DFT results

We ran MACE-MPA-0 (machine-learned potential) on In3AlO6 (Cm) and found that its atomic volume is 13.3 Å^3/atom.
We ran PBEsol on the monoclinic Cl3GeRb (100) surface (P2_1/m, no. 11) (t_film = 10.9 Å) and found that its mean NN distance is 2.516 Å, its distance between the top and bottom atomic planes of the slab is 9.122 Å and its smallest interatomic separation is 2.308 Å.
When Hf incorporated on the Ta sublattice (Hf_Ta) (6-fold site) in monoclinic CN2Ta3 (Cm, no. 8) (1 in every 18 substituted) is calculated with PBE, the unit-cell edge length a is 5.219 Å, the cell length b is 9.249 Å, the cell parameter along the c axis is 2.945 Å, the average nearest-neighbor distance at the 6-coordinate dopant site is 2.233 Å and the ΔV_atom/V_atom is 0.705 %.
We ran r2SCAN on a free-standing 2D crystal of trigonal AgP2S6Sc (P-31c, no. 163) (2 monolayers) and found that its conduction-band effective mass is 2.91 m_e.
When HfPN3 (Amm2) is calculated with LDA, the calculated largest energy gap near the Fermi level is 0.700 eV and the calculated gap between the highest occupied and lowest unoccupied levels is 0.700 eV.
We ran AM05 on the tetragonal Fe2NiRu (110) surface (P4/mmm, no. 123) (t_film = 6.3 Å) (remark: doubtful: it includes the strain energy of another functional's geometry) and found that its E_surf is 2.66 J/m2.
When a neutral interstitial Cu atom (Cu_i) in sinoite (N2OSi2) (30 atoms/cell) is calculated with BLYP+D3(BJ), the total spin moment per cell is 0.926 Bohr magnetons and the maximum spin magnetic moment on a single atom is 0.448 Bohr magnetons.
We ran RPBE on a free-standing 2D crystal of ordered GaSe0.5S0.5 (remark: doubtful) and found that its E_vac − E_VBM is 5.88 eV.
When Sb incorporated on the Ta sublattice (Sb_Ta) in a sheet of Se2Ta (doped with 8.33% antimony) is calculated with revPBE, the D(E) averaged from about 0.4 eV below to about 0.4 eV above E_F is 0.506 states/eV per atom.
When the ilmenite-type O3TiZn (0001) surface (t_film = 14.1 Å) is calculated with PBE, the E_vac − E_CBM is 3.23 eV.
We ran r2SCAN on Mn substituting for Mo in WMoPt2 (Pmm2) (1 in 8) and found that its substitutional energy is -0.16 eV.
When Pt4NiPd3Si8 (Pm) is calculated with AM05, the D(E) averaged from about 0.4 eV below to about 0.4 eV above E_F is 0.262 states/eV per atom.
When a neutral Ge interstitial (Ge_i) in trigonal ordered Sn0.5Ge0.5S2 (P3m1, no. 156) (24 atoms/cell) is calculated with r²SCAN+D3(BJ) (remark: doubtful: the moment doesn't fit the electron count, so bands are partly filled on this k-mesh), the total spin moment per cell is 0.659 Bohr magnetons and the maximum spin magnetic moment on a single atom is 0.105 Bohr magnetons.
When Mn incorporated on the vanadium sublattice (Mn_V) in rhombohedral O3TiV (R-3, no. 148) (1 in every 8 substituted) is calculated with PBE, the unit-cell edge length a is 5.067 Å, the cell parameter along the c axis is 14.10 Å, the average nearest-neighbor distance at the 6-coordinate dopant site is 2.141 Å and the ΔV_atom/V_atom is 0.566 %.
When the orthorhombic S4SnTi (110) surface (Imma, no. 74) (t_film = 10.0 Å) is calculated with PBEsol, the E_surf is 0.33 J/m2.
We ran EAM (force field) on the (001) surface of Cu3Al2 (C2/m) (12.9 Å film) and found that its E_surf is 1.56 J/m2.
We ran HSE06@PBE on Te substituting for S (site 2 of 2) in MoSeS (C2/m) (1 in 8) and found that its calculated largest energy gap near the Fermi level is 1.179 eV and its calculated gap between the highest occupied and lowest unoccupied levels is 1.179 eV. As measured, MoSeS (P3m1) has a band gap of 1.96 eV (film, 1 layer, 13 K, scanning tunnelling spectroscopy).
We ran PBE+D3 on rhombohedral BiIn5Sb4 (R3m, no. 160) and found that its calculated E_gap is 0.00 eV.
When neutral antisite W on the Mo sublattice (W_Mo) (site 1 of 2) in hexagonal ordered W0.25Mo0.75S2 (P-6m2, no. 187) (48-site supercell, all Δμ = 0 relative to the elemental phases) is calculated with r2SCAN (remark: doubtful: it includes the strain energy of another functional's geometry), the energy of formation is 0.20 eV.
We ran r2SCAN on Sn incorporated on the In sublattice (Sn_In) in monoclinic Al2GaIn2Sb5 (Cm, no. 8) (1 in every 6 substituted) and found that its substitutional energy is 1.13 eV.
When the Pd (111) surface (t_film = 17.9 Å) is calculated with PET-OMat-S (machine-learned potential), the E_surf is 1.27 J/m2. As measured, Pd (fcc, Fm-3m) has a mean surface energy of 2.1 J/m².
When Pb incorporated on the Ga sublattice (Pb_Ga) in trigonal GaIn3S2Se2 (P3m1, no. 156) (doped at 1 in 4, biaxially strained by -3% in the (0001) plane) is calculated with PBEsol+D3(BJ) (remark: doubtful: it includes the strain energy of another functional's geometry), the substitutional energy is 1.46 eV.
We ran SevenNet-0 (machine-learned potential) on tetragonal Ge2HfO8Zr (I-4, no. 82) and found that its bulk elastic modulus is 208 GPa.
We ran r2SCAN on neutral antisite Pd on the Si sublattice (Pd_Si) (site 3 of 4) in monoclinic PdPt3Si4 (Pm, no. 6) (32 atoms/cell) and found that its D(E) averaged from about 0.4 eV below to about 0.4 eV above E_F is 0.200 states/eV per atom.
We ran r2SCAN on a thin (110)-oriented layer of ordered Zn0.5Cd0.5O (parent-cubic {100} orientation, thickness of about 9 Å, with replacement of the outermost cadmium by calcium) and found that its E_vac − E_VBM is 3.99 eV.
When rhombohedral ordered ZnS0.5Se0.5 (R3m, no. 160) is calculated with PET-OMAD-S (machine-learned potential), the E_form is -0.74 eV per atom.
We ran HSE06 on rhombohedral ordered In0.5Ga0.5S (R3m, no. 160) and found that its calculated minimum direct band gap is 1.792 eV.
We ran PBEsol on trigonal Al3CuPt (P3m1, no. 156) and found that its D(E) averaged from about 0.2 eV below to about 0.2 eV above E_F is 0.205 states/eV per atom.
When C incorporated on the N sublattice (C_N) (site 2 of 4) in triclinic Ge2N4O2SiTi (P1, no. 1) (doped with 8.33% carbon) is calculated with PBEsol, the total spin moment per cell is 0.999 Bohr magnetons and the maximum spin magnetic moment on a single atom is 0.354 Bohr magnetons.
When F incorporated on the O sublattice (F_O) (3-fold site) in orthorhombic ordered Zr0.75Ti0.25O2 (Fmm2, no. 42) (1 in every 16 substituted) is calculated with r2SCAN, the unit-cell edge length a is 7.512 Å, the cell length b is 6.879 Å, the cell parameter along the c axis is 10.52 Å, the average nearest-neighbor distance at the 3-coordinate dopant site is 2.274 Å and the ΔV_atom/V_atom is 1.418 %.
We ran PBEsol on monoclinic ordered Sc0.75Al0.25N (P2/c, no. 13) and found that its atomic volume is 10.5 Å^3/atom.
We ran LDA on a free-standing 2D crystal of orthorhombic ordered W0.5Mo0.5Se2 (Pmma, no. 51) (1L) and found that its E_vac − E_VBM is 5.45 eV.